crystal	space group	case	expt.	functional	result
tetragonal CSi9	I-4	+4.5% shear strain between [100] and [001]	-	GFN1-xTB (tight binding)	E_strain 8.520 meV/atom; tangential stress 3.147 GPa
cubic Na3AsSe3	P213	+2.4% biaxial strain in the (001) plane	-	PET-MAD-S 1.6 (machine-learned potential)	volume per atom 25.9 Å^3/atom
trigonal RhCo4Ni	P3m1	-	-	PBEsol	formation energy per atom 0.07 eV per atom
monoclinic Al3P2As	Cm	-	-	GFN1-xTB (tight binding)	bulk modulus 69 GPa
hexagonal SiO2 (silicon dioxide)	P6222	-	volume = 13.23 Å³/atom (diffraction)	non-SCC DFTB (tight binding)	volume per atom 13.0 Å^3/atom
orthorhombic SnGeSi2O8	Cmmm	-	-	r²SCAN	effective mass of electrons 0.33 m_e
GaSe	Fm-3m	-	GaSe (P63/mmc): volume = 24.13 Å³/atom (diffraction)	vdW-DF-C09	volume per atom 20.9 Å^3/atom
monoclinic Sn4S2SeTe	Pm	-	-	LDA	hole effective mass mh* harmonically averaged over directions 0.247 m_e